First-principles data

Task: estimate the PET-OMat-S (machine-learned potential) result for trigonal MgCdHgSe3 [P3m1].
Answer: shear modulus (Hill average) 14.87 GPa, Young's modulus (Hill average) 40.06 GPa, elastic constant C11 68.52 GPa, elastic constant C12 34.18 GPa, elastic constant C13 29.27 GPa and elastic constant C33 70.47 GPa

Task: estimate the GGA-PBE result for orthorhombic Ca3AsSb [Pmm2].
Answer: shear modulus (Hill average) 10.22 GPa, Young's modulus (Hill average) 27.36 GPa, Poisson's ratio (Hill average) 0.338, longitudinal speed of sound in a polycrystal 3.816 km/s and transverse speed of sound in a polycrystal 1.888 km/s

Task: estimate the r²SCAN result for tetragonal MnBi2O6 [P42/mnm].
Answer: largest spin moment on one atom 2.950 μB

Q: What does GGA-PBEsol give for Y2ZrO5 [C2/c] (+1.5% biaxial strain in the (001) plane)?
A: The longest distance from Zr to its first shell of neighbours is 2.155 Å and the strain normal to the (001) plane is -1.597 %.

Task: estimate the PBE+U result for monoclinic CuCrSO5 [C2/m].
Answer: magnetic moment 0.38 μB per atom

Task: estimate the GGA-PBE result for hexagonal CaV9Rh [P63/mmc].
Answer: calculated gap between filled and empty bands at the mesh's k-points, which can be wider than the band gap (0 if under 0.1 eV) 0.00 eV

Q: What does GGA-PBE give for hexagonal LaHg2 [P6/mmm] (-2% biaxial strain in the (0001) plane)?
A: The lattice constant a is 4.984 Å, the lattice constant c is 3.713 Å, the density is 11.23 g/cm³, the mean distance to the nearest neighbour is 3.060 Å, the shortest distance from La to its first shell of neighbours is 3.424 Å and the longest distance from La to its first shell of neighbours is 3.713 Å.
In the lab, unstrained LaHg2 (C32, P6/mmm) shows a = 4.956, c = 3.637 Å.

Task: estimate the GGA-PBEsol result for HfZr2TiO8 [P-4m2] (at 4 GPa).
Answer: calculated band gap 2.33 eV

Task: estimate the MACE-MPA-0 (machine-learned potential) result for monoclinic Co7AuIn4 [P2/m] (remark: without LO-TO splitting).
Answer: highest zone-center phonon 235 cm⁻¹

Task: estimate the r²SCAN result for tetragonal Ti3Ta2Pt4Cu [P4mm].
Answer: density of states within about 0.2 eV of the Fermi level 0.892 states/eV per atom

Task: estimate the PBE0@PBE result for monoclinic ZrSi2N4 [Pm].
Answer: calculated smallest direct gap 4.295 eV

Task: estimate the HSE06@PBE result for cubic CsTlCl3 [Fm-3m].
Answer: calculated band gap 1.67 eV
Experimentally, CsTlCl3 (double perovskite) has a band gap of 2.5 eV (indirect).

Task: estimate the GGA-PBE result for 4H-Si.
Answer: shear modulus (Hill average) 64.70 GPa, Young's modulus (Hill average) 155.9 GPa, elastic constant C11 182.6 GPa, elastic constant C12 47.73 GPa and elastic constant C13 33.01 GPa
In experiments on Si (Fd-3m), the shear modulus is 66.6 GPa (isotropic aggregate from single-crystal elastic constants) and the Young's modulus is 169 GPa (along cantilever length).

Task: estimate the PBE+D3(BJ) result for tetragonal PdPbBi [I4mm].
Answer: volume 24.0 Å³ per atom

Task: estimate the r²SCAN result for tetragonal HfGe3O8 [P-42m].
Answer: density 7.185 g/cm³, mean distance to the nearest neighbour 1.820 Å, lattice constant a 4.679 Å, lattice constant c 5.535 Å and mean distance from the Ge site to its 4 nearest neighbours 1.815 Å

Task: estimate the MACE-MPA-0+D3(BJ) (machine-learned potential) result for rhombohedral NaNbO3 [R3c].
Answer: volume 12.3 Å³ per atom
Experimentally, NaNbO3 (R3c) has a volume of 11.93 Å³/atom (84 K, diffraction).

Q: What does GGA-PBE give for Cs2HfCl6 [Fm-3m]?
A: The lowest optical phonon at the zone centre (negative if imaginary) is 36.49 cm⁻¹.

Task: estimate the GGA-PBE result for orthorhombic RuCuAl2 [Cmme] (+1.5% shear strain between [010] and [001]).
Answer: mean distance to the nearest neighbour 2.558 Å, shortest distance from Ru to its first shell of neighbours 2.567 Å and longest distance from Ru to its first shell of neighbours 3.191 Å

Q: What does GGA-PBEsol give for hexagonal Ba3P [P63/mcm] (at 6 GPa)?
A: The volume is 31.0 Å³ per atom.

Q: What does GGA-PBEsol give for GeSn4 [R-3m]?
A: The shear modulus (Hill average) is 22.78 GPa, the Young's modulus (Hill average) is 58.46 GPa, the elastic constant C11 is 77.63 GPa, the elastic constant C12 is 31.07 GPa, the elastic constant C13 is 25.43 GPa and the elastic constant C33 is 85.35 GPa.

Task: estimate the PBE+D3 result for In2SeS [R3m].
Answer: formation energy -0.59 eV per atom

Q: What does HSE give for monoclinic Bi3SbTe6 [Pm] (-1.2% uniaxial strain along [100])?
A: The calculated band gap is 0.72 eV.

Q: What does MACE-MPA-0 (machine-learned potential) give for monoclinic HfZrN2O [Cm] (remark: without LO-TO splitting)?
A: The highest zone-center phonon is 686 cm⁻¹.

Q: What does MACE-MPA-0 (machine-learned potential) give for cubic Se [Pm-3m] (+3.6% biaxial strain in the (001) plane)?
A: The volume is 24.4 Å³ per atom.
Measurements on unstrained Se (P21/c) find a volume of 29.81 Å³/atom (299 K, diffraction).

Task: estimate the GGA-PBE result for monoclinic ZrPtCo2Si4 [Pm] (at 8 GPa).
Answer: density of states within about 0.2 eV of the Fermi level 0.421 states/eV per atom

Task: estimate the GGA-PBE result for ZrN [P63/mmc].
Answer: density 7.207 g/cm³, mean distance to the nearest neighbour 2.299 Å, lattice constant a 3.193 Å, lattice constant c 5.493 Å and mean distance from the Zr site to its 6 nearest neighbours 2.299 Å
Measurements on ZrN (fcc, Fm-3m) find a density of 7.32 g/cm³.

Q: What does r²SCAN give for orthorhombic SiO2 [C2221] (+1% biaxial strain in the (001) plane)?
A: The longest distance from O to its first shell of neighbours is 1.614 Å.

Task: estimate the r2SCAN+rVV10 result for a two-dimensional structure of Mg2SnBr6 (-0.8% biaxial strain in its plane).
Answer: calculated smallest direct gap 3.561 eV

Task: estimate the PBE+D3(BJ) result for Janus SnSSe [P3m1] (-0.5% biaxial strain in the (0001) plane).
Answer: lattice constant a 3.736 Å, lattice constant c 5.934 Å, density 5.319 g/cm³, mean distance to the nearest neighbour 2.638 Å, shortest distance from Sn to its first shell of neighbours 2.610 Å and longest distance from Sn to its first shell of neighbours 2.695 Å

Task: estimate the GGA-PBE result for triclinic La2MnSiO6 [P-1] (remark: not the ground state).
Answer: magnetic moment 0.50 μB per atom

Q: What does GGA-PBEsol give for cubic Cs2LiIrC6N6 [Fm-3m] (+2.4% biaxial strain in the (001) plane)?
A: The lowest optical phonon at the zone centre (negative if imaginary) is -48.97 cm⁻¹, the mean electronic relative permittivity is 2.664, the long-wavelength refractive index (mean over directions) is 1.632 and the birefringence (extraordinary less ordinary index) is -0.001.

Q: What does revPBE give for monoclinic Mg2Sc2AlGaO8 [Pm] (remark: doubtful)?
A: The hole mass (harmonic mean over directions) is 2.250 m_e.